First-principles data

Within PBEsol, a Zn-for-In substitution (7-fold site) in orthorhombic Au5In3 [Cmcm, No. 63] (1 in 12) is found to have a lattice constant a of 8.691 Å, a lattice constant b of 7.207 Å, a lattice constant c of 9.782 Å, a mean distance from the doped site to its 7 nearest neighbours of 2.751 Å and a change in volume per atom of -2.553 %.
A N-for-O substitution (site 2 of 3) in orthorhombic BaCaHf2O6 [Imm2, No. 44] (1 in 18) was studied in r²SCAN, where its lattice constant a equals 5.811 Å, its lattice constant b equals 8.206 Å, its lattice constant c equals 5.797 Å, its mean distance from the doped site to its 2 nearest neighbours equals 2.135 Å and its change in volume per atom equals 0.574 %.
Within r²SCAN, Mg6ZnGa [C2/m] is found to have a lattice constant a of 6.376 Å, a lattice constant b of 8.160 Å and a lattice constant c of 6.977 Å.
A Nb-for-Mg substitution in cubic Mg2VO4 [Fd-3m, No. 227] (1 in 8) was studied in PBEsol, where its lattice constant a equals 8.400 Å, its mean distance from the doped site to its 6 nearest neighbours equals 2.047 Å and its change in volume per atom equals 2.636 %.
Within r²SCAN, cubic aluminum trifluoride [Pm-3m, No. 221] is found to have a lattice constant a of 3.595 Å.
Within r²SCAN, a Sc-for-Hf substitution in tetragonal MgHfZrPd [P4mm, No. 99] (1 in 8) is found to have a lattice constant a of 3.270 Å, a lattice constant c of 7.440 Å, a mean distance from the doped site to its 13 nearest neighbours of 3.070 Å and a change in volume per atom of -0.142 %.
Al substituting for Ga (next to 8 Ta) in Ta6Ga5 [P63/mmc] (1 in 20) was studied in r²SCAN, where its lattice constant a equals 8.886 Å, its lattice constant c equals 5.449 Å, its mean distance from the doped site to its 8 nearest neighbours equals 2.782 Å and its change in volume per atom equals 0.112 %.
A Bi-for-Ta substitution in C15 TaV2 [Fd-3m, No. 227] (25% Bi) was studied in r²SCAN, where its lattice constant a equals 7.167 Å, its mean distance from the doped site to its 16 nearest neighbours equals 3.041 Å and its change in volume per atom equals 2.517 %.
Within r²SCAN, HfPt6Ag [P4/mmm] is found to have a lattice constant a of 3.987 Å and a lattice constant c of 7.982 Å.
ZrTiSe4 [P2/m] was studied in r2SCAN+D3(BJ), where its lattice constant a equals 6.088 Å, its lattice constant b equals 3.670 Å, its lattice constant c equals 6.359 Å and its β of the conventional cell equals 90.05 °.
cubic TiNbV4 [F-43m, No. 216] was studied in r²SCAN, where its lattice constant a equals 7.095 Å.
Within HSE06, monoclinic Ge2N2O [Cm, No. 8] is found to have a lattice constant a of 5.789 Å, a lattice constant b of 9.354 Å and a lattice constant c of 5.132 Å.
monoclinic Sr2CaPbS4 [P2/m, No. 10] was studied in HSE06, where its lattice constant a equals 7.265 Å, its lattice constant b equals 4.201 Å and its lattice constant c equals 7.301 Å.
Within r²SCAN, Ag6Al [R-3] is found to have a lattice constant a of 7.631 Å, a lattice constant c of 7.058 Å, a density of 9.436 g/cm³, a mean distance to the nearest neighbour of 2.822 Å and a shortest distance between two atoms of 2.817 Å.
Within PBEsol, tetragonal Y2AgGa9 [P4/mmm, No. 123] is found to have a lattice constant a of 4.191 Å and a lattice constant c of 12.41 Å.
A Sb-for-Si substitution (site 1 of 3) in β′-Mg9Si5 (1 in 10) was studied in r²SCAN, where its lattice constant a equals 7.148 Å, its lattice constant c equals 12.52 Å, its mean distance from the doped site to its 9 nearest neighbours equals 2.989 Å and its change in volume per atom equals 2.086 %.
A Li-for-Al substitution in cubic triiron aluminide [Fm-3m, No. 225] (1 in 8) was studied in PBEsol, where its lattice constant a equals 5.654 Å, its mean distance from the doped site to its 8 nearest neighbours equals 2.395 Å and its change in volume per atom equals -0.232 %.
Within r²SCAN, rhombohedral V9W4 [R-3m, No. 166] is found to have a lattice constant a of 4.900 Å and a lattice constant c of 26.49 Å.
Within r²SCAN, a Ta-for-Sc substitution (4-fold site) in orthorhombic Sc5Si2Sb [Fmmm, No. 69] (1 in 20) is found to have a lattice constant a of 10.09 Å, a lattice constant b of 10.09 Å, a lattice constant c of 12.91 Å, a mean distance from the doped site to its 4 nearest neighbours of 2.739 Å and a change in volume per atom of -1.276 %.
Within HSE06, a Si-for-B substitution in orthorhombic Ca2BN2F [Pnma, No. 62] (1 in 8) is found to have a lattice constant a of 9.208 Å, a lattice constant b of 3.669 Å, a lattice constant c of 10.12 Å, a mean distance from the doped site to its 2 nearest neighbours of 1.619 Å and a change in volume per atom of 2.119 %.
A Zr-for-Ta substitution in orthorhombic TaNb2Mo3 [Cmm2, No. 35] (1 in 4) was studied in r²SCAN, where its lattice constant a equals 3.213 Å, its lattice constant b equals 4.656 Å, its lattice constant c equals 13.51 Å, its mean distance from the doped site to its 8 nearest neighbours equals 2.813 Å and its change in volume per atom equals 0.827 %.
Within r²SCAN, tetragonal MgLaZnIn2 [I-4m2, No. 119] is found to have a lattice constant a of 4.531 Å and a lattice constant c of 12.06 Å.
Within r²SCAN, a Cu-for-Co substitution in cubic CoNiAs [F-43m, No. 216] (1 in 8) (remark: doubtful) is found to have a lattice constant a of 5.416 Å, a mean distance from the doped site to its 4 nearest neighbours of 2.410 Å and a change in volume per atom of 2.735 %.
An O-for-F substitution in rhombohedral Sr3SeF3 [R-3, No. 148] (1 in 12) was studied in r²SCAN, where its lattice constant a equals 7.249 Å, its lattice constant c equals 21.32 Å, its mean distance from the doped site to its 4 nearest neighbours equals 2.400 Å and its change in volume per atom equals 0.156 %.
F substituting for O (site 3 of 3) in WO3 [P212121] (1 in 24) was studied in PBEsol, where its lattice constant a equals 5.367 Å, its lattice constant b equals 5.367 Å, its lattice constant c equals 7.706 Å, its mean distance from the doped site to its nearest neighbour equals 2.042 Å and its change in volume per atom equals 1.672 %.
A Ga-for-Al substitution (4-fold site) in monoclinic La2PdAl2 [C2/m, No. 12] (1 in 12) was studied in r²SCAN, where its lattice constant a equals 10.83 Å, its lattice constant b equals 4.745 Å, its mean distance from the doped site to its 4 nearest neighbours equals 2.679 Å and its change in volume per atom equals 0.309 %.
A Ni-for-Co substitution in L21 MnCo2Al (12.5% Ni) was studied in PBEsol, where its lattice constant a equals 5.639 Å, its mean distance from the doped site to its 8 nearest neighbours equals 2.456 Å and its change in volume per atom equals 0.776 %.
A Pb-for-In substitution (site 2 of 2) in orthorhombic In3GaAs2Sb2 [Pmm2, No. 25] (1 in 12) was studied in r²SCAN, where its lattice constant a equals 4.392 Å, its lattice constant b equals 8.903 Å, its lattice constant c equals 6.263 Å, its mean distance from the doped site to its 4 nearest neighbours equals 2.868 Å and its change in volume per atom equals 1.301 %.
Mn substituting for Co in CoCu2Al2 [I4mm] (1 in 5) was studied in r²SCAN, where its lattice constant a equals 2.954 Å, its lattice constant c equals 14.22 Å, its mean distance from the doped site to its 14 nearest neighbours equals 2.683 Å and its change in volume per atom equals 1.598 %.
orthorhombic Y2Ni4AlSi3 [C222, No. 21] was studied in r²SCAN, where its lattice constant a equals 5.575 Å, its lattice constant b equals 5.588 Å and its lattice constant c equals 9.618 Å.
monoclinic Tl2HfSe3 [P21/m, No. 11] was studied in HSE06, where its lattice constant a equals 8.247 Å, its lattice constant b equals 3.922 Å, its lattice constant c equals 11.00 Å, its density equals 7.757 g/cm³, its mean distance to the nearest neighbour equals 2.790 Å and its β of the conventional cell equals 97.39 °.
In the lab, Ba2OTe (P4/nmm) shows a = 5.034, c = 9.944 Å (200 K, diffraction). Within r²SCAN, tetragonal Ba2OTe [P4/nmm, No. 129] is found to have a lattice constant a of 5.070 Å and a lattice constant c of 10.06 Å.